[DFT (PBEsol)] Sc4AgZn2Al (space group R-3m), (10-10) surface, 6.8 Å film: γ_surf = 1.58 J m-2
[OFR2] Rh5PdSe8 (space group F222), I substituting for Se (next to 1 Pd and 3 Rh), 1 in 16: average DOS within approximately ±0.4 eV of the Fermi level = 0.541 states/eV per atom
[MACE-MPA-0 (machine-learned potential)] YZrZn2 (space group P4/mmm), (110) surface, 4.8 Å film: γ_surf = 1.16 J m-2
[optPBE-vdW] Y-Zn-Ga compound YZn6Ga2 (space group P4/mmm), neutral yttrium-site vacancy, 36-atom cell, from the pure elements (remark: doubtful: it includes the strain energy of another functional's geometry): formation energy E_f = 2.76 eV
[DFT (r2SCAN)] CsBH4, (001) film, about 14 Å thick (on the ordered crystal's own axes), with F for the outermost H: theoretical bandgap energy = 5.36 eV
[HSE06+D3(BJ)] GeS2O8 (space group C2/m): theoretical width of the largest electronic gap close to E_F = 5.853 eV, theoretical energy gap between occupied and unoccupied states = 5.853 eV
[MS-PBEl] CaGe2As2 (space group R-3m), isolated sheet, 1 layer: E_vac − E_CBM = 3.57 eV
[hybrid DFT (HSE06)] Heusler TiPd2Sn(110) slab (space group Fm-3m), 6.8 Å film: average DOS within approximately ±0.2 eV of the Fermi level = 0.601 states/eV per atom
[DFT (r2SCAN)] hafnium copper germanide (Hf2CuGe) (space group P21/m): lowest optical-branch frequency at the BZ center (negative for an imaginary mode) = 83.88 1/cm
[hybrid DFT (HSE06)] ZnAlPS(11-20) slab (space group R3m), 13.4 Å film: γ_surf = 0.73 J m-2
[rev-vdW-DF2] γ-Ni2SiO4, silicon-site rhenium, 1 in 8 (remark: doubtful): total spin moment per cell = 29 μ_B, maximum spin magnetic moment on a single atom = 1.547 μ_B
[PET-OMat-S (machine-learned potential)] Co-Ga compound Co7Ga (space group Fm-3m), neutral cobalt-site vacancy (next to 12 Co), 32-atom cell, Ga-rich: formation energy E_f = 1.92 eV
[PBEsol+DMFT] Pd-Ni-Au compound Pd2NiAu (space group R-3m), (10-10) slab, 4.0 Å film: largest long-lived d-shell local moment in the paramagnetic state = 0.954 μ_B, max. d-shell μ_inst = 1.066 μ_B
[DFT (r2SCAN)] tantalum tungsten molybdenum nitride (TaW2MoN4) (space group P-6m2), (11-20) slab, 7.1 Å film: γ_surf = 2.72 J m-2
[DFT-LDA] Au-Ag-In compound Au4Ag5In, (100) thin film, about 7 Å thick (on the ordered crystal's own axes), with Pt for the outermost Ag: theoretical bandgap energy = 0.00 eV
[hybrid DFT (HSE06)] fergusonite YTaO4 (space group C2/c), yttrium-site lutetium, 1 in 4: theoretical width of the largest electronic gap close to E_F = 5.752 eV, theoretical energy gap between occupied and unoccupied states = 5.752 eV; vs experiment: undoped YTaO4 (C2/c): band gap 5.0 eV (transmittance)